ZnTaVO6 [P1] by DFT-HSE06 (remark: doubtful) => reciprocal of the direction-averaged inverse hole effective mass 3.066 m0
trigonal BaGaSb [P3m1, #156] by DFT-PBEsol (remark: without LO-TO splitting) => top zone-centre optical mode 166 cm⁻¹
rhombohedral AuScS2 [R-3m, #166] by DFT-r2SCAN => ΔEf -1.41 eV/atom
tetragonal Ag2LiAsSe4 [I-4, #82] by SevenNet-0 (machine-learned potential) => cell volume per atom 26.1 Å^3/atom
orthorhombic NaAgTe [Cmme, #67] by DFT (LDA) => K0 26 GPa
δ-TiCu by OFR2 => cell volume per atom 13.8 Å^3/atom; vs measured: volume = 14.08 Å³/atom (diffraction)
V2O [P-3m1] by DFT-HSE06 => mean density of states in a window of roughly ±0.2 eV centred on EF 0.444 states/eV per atom, average Fermi velocity 3.459 10⁵ m/s
Ba3Sc2Cu2O5S2 [I4/mmm], -2.25% uniaxial strain along [001] by MACE-MPA-0 (machine-learned potential) => cell volume per atom 16.8 Å^3/atom